First-principles data

Within PBE, Ni2CuSn (space group R3m) (+2% biaxial strain in the (0001) plane) is found to have an average DOS within approximately ±0.2 eV of the Fermi level of 0.533 states/eV per atom.
zinc blende aluminum arsenide (space group F-43m) (-3% uniaxial strain along [111], other dimensions held) was studied in WC, where its calculated lowest direct bandgap equals 1.680 eV. As measured, unstrained AlAs (zincblende, F-43m) has a smallest direct gap of 3.03 eV (300 K, excitonic gap, high impurity content, photoluminescence).
ZnFe5O8 (space group Cm) was studied in r2SCAN, where its magnetic moment equals 1.0 Bohr magnetons per atom. Measurements on Zn0.5Fe2.5O4 (alloy, spinel, Fd-3m) find a saturation moment per atom of 0.829 μB.
Within PBE+D3(BJ), ordered Cd0.75Hg0.25S0.5Se0.5 (space group Pmm2) (-0.75% biaxial strain in the (100) plane) is found to have an orientationally averaged effective hole mass (harmonic average) of 0.150 mₑ, an E(ε) − E(0) of 0.693 meV atom⁻¹ and an average in-plane normal stress (+ tensile, − compressive) of -0.559 GPa.
Within r2SCAN+rVV10, AlB5N6 (space group Amm2) (at 4 GPa) is found to have a calculated E_gap of 2.4 eV.
Within PBE, Ni4Si3Ge (space group Pm) is found to have a formation energy per atom of -0.4 eV/atom.
ordered W0.5Mo0.5SSe (space group P3m1) (-2.4% biaxial strain in the (0001) plane) was studied in PBE+D3(BJ), where its calculated lowest direct bandgap equals 0.451 eV. In experiments on W0.5Mo0.5SSe (alloy, P63/mmc), the optical gap is 1.74 eV (nanostructure, UV-Vis absorbance).
W3MoS8 (space group Pmm2) (-0.5% biaxial strain in the (010) plane) was studied in GFN1-xTB (tight binding) (remark: doubtful), where its electron effective mass m* equals 0.93 mₑ.